With PBEsol, we obtain for Mo$_{2}$VN$_{3}$ (space group P$\bar{6}$m2) (biaxially strained by +2.4% in the (11$\bar{2}$0) plane) a strain perpendicular to the (11$\bar{2}$0) plane of -1.588 %.
With EAM (force field), we obtain for W6Mo (space group Fmmm) (+1% biaxial strain in the (010) plane) a total energy per atom referenced to zero strain of 5.288 meV/atom and a ⟨σ$_{∥}$⟩ (tension positive) of 5.241 GPa.
Calculations on MoTi$_{2}$N$_{3}$ (space group P$\bar{3}$m1) with SevenNet-0 (machine-learned potential) yield a bulk modulus B$_{0}$ of 291 GPa.
Calculations on Ni$_{6}$GeSi (space group P4/mmm) (biaxially strained by -1% in the (001) plane) with PET-OMAD-S (machine-learned potential) yield a total energy per atom referenced to zero strain of 2.221 meV/atom and a ⟨σ$_{∥}$⟩ (tension positive) of -3.446 GPa.
Calculations on an isolated sheet of SnZrSe$_{3}$Te (in-plane strain: -1.5%, biaxial) with PBE yield a density of states N(E) averaged over approximately E$_{F}$ ± 0.2 eV of 0.166 states/eV per atom.
Calculations on body-centered cubic ruthenium with PBEsol yield a density of states N(E) averaged over approximately E$_{F}$ ± 0.2 eV of 1.901 states/eV per atom, an average Fermi velocity of 3.794 10⁵ m/s and a structural energy difference ΔE relative to the hcp phase of 660.4 meV/atom.
With PBE+U, we obtain for Cs3Mn2O4 (space group Fddd) a heat of formation of -1.62 eV/atom.
With LDA, we obtain for NbV (space group Pm-3m) a density of states N(E) averaged over approximately E$_{F}$ ± 0.2 eV of 1.771 states/eV per atom, an average Fermi velocity of 4.108 10⁵ m/s, an arithmetic mean of the Voigt and Reuss shear moduli of 13.85 GPa, a Young's modulus (Voigt–Reuss–Hill average) of 40.60 GPa, a C11 of 285.6 GPa and a C12 of 153.9 GPa. In experiments on NbV (alloy, Im-3m), the shear modulus is 39.7 GPa (Hill average of constants from in-situ neutron diffraction) and the Young's modulus is 109.7 GPa (Hill average of constants from in-situ neutron diffraction).
Calculations on an isolated sheet of GeBi$_{2}$Te$_{4}$ (in-plane strain: +1%, biaxial) with PBEsol (remark: without LO-TO splitting) yield a highest-frequency Γ mode without LO–TO splitting of 153 cm-1.
Calculations on TiSnBa$_{2}$O$_{6}$ (space group Amm2) (under uniaxial strain of +3% in the [010] direction) with PBEsol yield a distance from Ba to its farthest first-shell neighbor of 3.007 angstrom and a mean transverse normal strain of -0.492 %.
Calculations on CoRuSi$_{4}$ (space group R$\bar{3}$m) (at a pressure of 1.5 GPa) with PBEsol yield a volume of 13.5 Å^3/atom.
With PET-OMAD-S (machine-learned potential), we obtain for GeSSe (space group C2) a bulk modulus B$_{0}$ of 51 GPa.